When LaPtSn (P-6m2, No. 187) is calculated with r²SCAN, the volume is 25 Å^3/atom. Measurements on LaPtSn (Pnma) find a volume of 23.63 Å³/atom (diffraction).
When MnCoAl2 (I4/mmm, No. 139) is calculated with GGA-PBE, the largest atomic magnetic moment is 2.38 Bohr magnetons, the saturation magnetisation μ_0M_s is 0.00 T, the absolute DOS spin polarization at E_F is 0.0 % and the min(E_non-FM) − E_FM is -65 meV per magnetic atom.
We ran r²SCAN on ScNbS2 (R-3m, No. 166) (non-spin-polarized) and found that its E_form is -1.4 eV/atom.
When LuY4Ag2Au3 (R-3m) is calculated with r²SCAN, the mass density is 9.66 g/cc, the E_hull (compound itself excluded from the hull) is 15 meV/atom, the cohesive energy (E_coh) is 4.37 eV/atom and the electronic DOS g(E_F) is 0.52 per eV per atom.
We ran r²SCAN+rVV10 on Ba2TaRhSe6 (P-3m1, No. 164) and found that its volume is 26 Å^3/atom.
When ordered AgTa0.5Nb0.5O3 (R3, No. 146) is calculated with r²SCANh, the E_form is -2.2 eV/atom.
We ran r²SCAN on YFe2Si2 (I4/mmm, No. 139) and found that its mass density is 5.47 g/cc, its cohesive energy (E_coh) is 5.14 eV/atom and its electronic DOS g(E_F) is 0.27 per eV per atom.
We ran r²SCAN on CaLaCuO4 (I4mm) and found that its total magnetic moment per atom is 0.0 μB per atom.